Calculated properties

1. InYN2 in R-3m: DFT-LDA volume 13.0 Å³ per atom
2. BaSb2 in P21/m, +3% biaxial strain in the (001) plane: PET-OMat-S (machine-learned potential) volume 37.0 Å³ per atom
3. tetragonal WSi2 in I4/mmm, -1.2% uniaxial deformation along [110]: PET-OMAD-S (machine-learned potential) volume 13.3 Å³ per atom [measured: unstrained WSi2 (I4/mmm): volume = 13.48 Å³/atom (diffraction)]
4. RuZrSr2O6 in I4/m: GGA-PBEsol volume 12.8 Å³ per atom
5. Pb6SeTe5 in P-3m1: SevenNet-l3i5 (machine-learned potential) volume 34.5 Å³ per atom
6. 2H-SiC in P63mc, at 15 GPa: GGA-PBEsol volume 9.7 Å³ per atom [measured: SiC (P63mc) at ambient pressure: volume = 10.34 Å³/atom (diffraction)]
7. Sr2HfRuO6 in P4/mmm, at 5 GPa: PET-OMat-S (machine-learned potential) volume 13.0 Å³ per atom
8. SnSi7C8 in P3m1, -2% uniaxial deformation along [0001]: PBE+D3 volume 10.9 Å³ per atom
9. Ti2NbHfO8 in Cm, biaxial ε∥ = -0.8%, (100) plane: SevenNet-l3i5 (machine-learned potential) volume 13.3 Å³ per atom
10. SnZrBa2O6 in P4/mmm: GGA-PBE volume 14.9 Å³ per atom
11. Ti2HfN3 in I4/mmm, biaxial ε∥ = -1.2%, (100) plane: SevenNet-0 (machine-learned potential) volume 10.3 Å³ per atom
12. Al4InP5 in R3m, -1% uniaxial deformation along [0001]: GFN1-xTB (tight binding) volume 22.4 Å³ per atom
13. GeSi9 in R3m, -2% uniaxial deformation along [1-100]: GGA-PBE volume 20.5 Å³ per atom
14. NiCoFe2 in Pmm2: GGA-PBEsol volume 10.9 Å³ per atom
15. WTiSeTe3 in P3m1: rev-vdW-DF2 volume 25.1 Å³ per atom
16. Pd4SiGe3 in R3: GGA-PBE volume 15.8 Å³ per atom
17. Mg3ZnSn2O8 in R-3m, +1.6% uniaxial strain along [0001]: rigid-ion Morse (force field) volume 11.6 Å³ per atom
18. CuAl in P-6m2, +1% uniaxial deformation along [1-100]: PET-MAD-S 1.6 (machine-learned potential) volume 13.4 Å³ per atom [measured: unstrained CuAl (C2/m): volume = 14.03 Å³/atom (diffraction)]
19. CuAu-type InGaP2: optB88-vdW volume 23.9 Å³ per atom
20. α-PbCsI3 in Pm-3m: SevenNet-0 (machine-learned potential) volume 52.4 Å³ per atom [measured: PbCsI3 (Pnma): volume = 44.39 Å³/atom (293 K, diffraction)]
21. AlGa5In2N8 in P3m1: PET-MAD-S 1.6 (machine-learned potential) volume 12.3 Å³ per atom
22. LaRh3B2 in P6/mmm: r2SCAN meta-GGA volume 13.7 Å³ per atom [measured: volume = 13.63 Å³/atom (diffraction)]
23. VRu2YO7 in C2/c: PBE+U volume 11.3 Å³ per atom
24. AlTi in R-3m: AM05 volume 16.3 Å³ per atom
25. Ni3CoHf2Si4 in C222, biaxial ε∥ = -1.5%, (100) plane: SevenNet-l3i5 (machine-learned potential) volume 13.4 Å³ per atom
26. MoTaTi2Se8 in Pmm2: DFT-LDA volume 20.3 Å³ per atom
27. CdCl2-type NiCl2 in R-3m: rVV10 volume 20.1 Å³ per atom [measured: volume = 20.31 Å³/atom (diffraction)]
28. Ge3SiO8 in P2, biaxial ε∥ = -1.5%, (100) plane: PET-OMAD-S (machine-learned potential) volume 8.7 Å³ per atom
29. B3 TiC: PET-OMat-S (machine-learned potential) volume 13.3 Å³ per atom [measured: TiC (Fm-3m): volume = 10.13 Å³/atom (diffraction)]
30. AlGa2InSb4 in R3m: GGA-PBEsol volume 30.3 Å³ per atom
31. MoC2 in P6222: r2SCAN meta-GGA volume 8.8 Å³ per atom
32. InAlAsBi in R3m: GGA-PBEsol volume 29.9 Å³ per atom